Computed values

HSE06 predicts that Hf5ZrO6 (P-6) has a V/N of 12.5 Å3/atom.

rev-vdW-DF2 gives Mg2TeCl2 (C2/m) a V/N of 24.3 Å3/atom.

EAM (force field) predicts that PdAu5Cu4 (Cmmm) has a V/N of 14.7 Å3/atom.

r2SCAN gives Cr2As (P4/nmm) (remark: doubtful) a V/N of 15.0 Å3/atom. Measurements on it find a volume of 13.64 Å³/atom (diffraction).

r2SCAN predicts that Li3Ba2TaN4 (C2/c) has a V/N of 15.4 Å3/atom.

PET-OMat-S (machine-learned potential) predicts that TaIr2 (P-1) has a V/N of 15.6 Å3/atom.

SevenNet-l3i5 (machine-learned potential) gives MgCoGa2 (P21/c) a V/N of 15.4 Å3/atom.

PBEsol gives AgCuIn2Te4 (I-42m) a V/N of 31.3 Å3/atom.

PBEsol predicts that Co2Ni2InSnSb2 (Pmm2) has a V/N of 16.6 Å3/atom.

r2SCAN predicts that Zr3Pd2Pt2As4 (Fmm2) has a V/N of 20.6 Å3/atom.

GFN1-xTB (tight binding) predicts that Ga6PAs5 (Cm) has a V/N of 23.8 Å3/atom.

r2SCAN gives Mg2Hg2Zn3S7 (Cm) a V/N of 22.1 Å3/atom.

r2SCAN gives Pb2TiNbO6 (P4/mmm) a V/N of 12.8 Å3/atom.

PBEsol gives Y4Hf3O12 (P-1) a V/N of 12.9 Å3/atom.

PBEsol predicts that Pu4O4I3Cl (I4mm) has a V/N of 23.4 Å3/atom.

PET-MAD-S 1.6 (machine-learned potential) gives Sn2Ge3STe4 (Cm) a V/N of 29.9 Å3/atom.

HISS predicts that Sc2Rh4ZnAgB (I4mm) has a V/N of 14.4 Å3/atom.

LDA gives Bi2In2Te3S3 (Pm) a V/N of 27.4 Å3/atom.

r2SCAN predicts that Ca2Co2CuO5 (Amm2) has a V/N of 11.8 Å3/atom.

HSE06 gives CdAc2O4 (Fmmm) a V/N of 16.8 Å3/atom.

r2SCAN gives RbICl6 (R-3m) a V/N of 30.9 Å3/atom.

HSE06+D3 gives Ag4Bi3SbO4S4 (I4mm) a V/N of 17.2 Å3/atom.

SevenNet-0 (machine-learned potential) predicts that SnS2 (Pa-3) has a V/N of 22.0 Å3/atom.

PBEsol gives CuHfNS (R-3m) a V/N of 13.7 Å3/atom.